(112̄0) trigonal ordered In₀.₅Ga₀.₅As₀.₅P₀.₅ surface (P3m1), d_slab = 6.2 Å by DFT (PBEsol) -> ionization energy 5.37 eV
(112̄0) wurtzite ZnS surface, d_slab = 7.7 Å by PBE+D3 (remark: doubtful: it includes the strain energy of another functional's geometry) -> surface energy 0.69 J/m²
TaPbS2 (P63/mmc), (11-20) surface, 6.8 Å film by r2SCAN+SOC -> work function 4.04 eV
(110) orthorhombic Ga₃P₂As surface (Cmc2₁), d_slab = 11.4 Å by DFT (PBE) -> surface energy 0.59 J/m²
rhombohedral Au₃SbS₃ (R3c) by SevenNet-l3i5 (machine-learned potential) -> formation energy -0.11 eV per atom
(110) tetragonal PbSn₄Se₅ surface (I4/mmm), d_slab = 9.0 Å by DFT-LDA (remark: doubtful: the gap is so narrow that the bands may be crossed or inverted) -> computed smallest direct gap 0.167 eV
tetragonal TaAs (I4₁md), P_As defect, sublattice concentration 1/18 by DFT (PBE) -> substitution energy -0.75 eV
B1 NbC by PET-OMat-S (machine-learned potential) -> volume 11.4 Å³ per atom; vs experimental value: volume 11.16 Å³/atom (diffraction)
tetragonal ordered Mg₀.₂₅Cd₀.₅Zn₀.₂₅Te (I4̄) by DFT (PBE) -> volume 33.7 Å³ per atom
(112̄0) rhombohedral ordered AlP₀.₅Sb₀.₅ surface (R3m), d_slab = 8.2 Å by DFT (PBEsol) -> surface energy 0.62 J/m²
(111) L12 Au₃Cu surface, d_slab = 11.5 Å by r2SCAN meta-GGA -> mean distance to the nearest neighbour 2.781 Å, distance between the film's outermost nuclei 9.297 Å, shortest distance between two atoms 2.734 Å
tetragonal Al₂Cd (I4/mmm) by DFT (PBEsol) (remark: doubtful: it includes the strain energy of another functional's geometry) -> formation energy 0.10 eV per atom
monoclinic InTeI (P2₁/c), isolated sheet, thickness of 2 layers by HSE06@PBE -> computed band gap 1.88 eV
rhombohedral Cd₂TiSnO₆ (R3) by MACE-MPA-0 (machine-learned potential) -> bulk modulus 135 GPa
orthorhombic ordered W₀.₅Mo₀.₅S₀.₅Se₁.₅ (Pmn2₁), isolated sheet, thickness of 2 layers by PBE+D3(BJ) (remark: doubtful) -> electron effective mass 0.56 electron masses
(010) orthorhombic K₂NaAlAs₂ surface (Ibam), d_slab = 22.7 Å by DFT (PBE) -> ionization energy 2.03 eV